Computed values

GaAl₃BAs₅ (R3m), -2.25% biaxial strain parallel to (0001) by HSE06 hybrid DFT => computed direct gap Eg,dir 1.052 eV, elastic strain energy 12.22 meV/atom, mean in-plane stress (negative in compression) -4.262 GPa
Ir₂NiAu₂ intermetallic (R3̄m), in the unit cell of Ir₂Cu₂Ni by PBEsol+DMFT => largest long-lived d-shell local moment in the paramagnetic state 0.202 μB, maximum instantaneous local moment of a d shell 0.982 μB, effective mass enhancement 1.325
Hf3Au6Zn2Ga (Immm), on the lattice of Hf3Rh6Zn2Ga by HSEsol => DOS within ~0.4 eV of EF 0.215 states/eV per atom
Ti₂AlN (titanium aluminum nitride) (P6₃/mmc), -0.5% biaxial strain parallel to (0001) by DFT-LDA => DOS within ~0.2 eV of EF 0.465 states/eV per atom
Ag₂YInI₆ (silver yttrium indium iodide) (R3) by r2SCAN+rVV10+SOC => volume per atom 36.8 Å³ per atom
ordered Cd₀.₂₅Hg₀.₂₅Zn₀.₅Se (P4̄2m), in the unit cell of CdHgZn₂S₄ by vdW-DF-cx => computed band-gap energy 0.83 eV
theta-aluminum oxide (C2/m), P = 4.5 GPa by r2SCAN meta-GGA (remark: without LO-TO splitting) => ω_max(Γ) 867 cm⁻¹ [measured: Al2O3 (corundum, R-3c) at ambient pressure: highest zone-centre phonon 751 cm⁻¹ (ceramic, Raman backscattering)]
SiSTe (R3̄m) by rVV10 => lowest zone-center optical phonon frequency (negative if imaginary) 23.46 cm⁻¹